We ran DFT-LDA on BaGaBi (P3m1) and found that its atomic volume is 31.6 A^3/atom.
When InGa4PBi4 (R3m) is calculated with r²SCAN+SOC, the atomic volume is 31.1 A^3/atom.
We ran PET-OMat-S (machine-learned potential) on Ti4AgZn (P4/mmm) and found that its atomic volume is 16.8 A^3/atom.
We ran PET-OMAD-S (machine-learned potential) on Sr2InTaO6 (C2/m) and found that its atomic volume is 13.3 A^3/atom. In experiments on it, the volume is 13.61 Å³/atom (diffraction).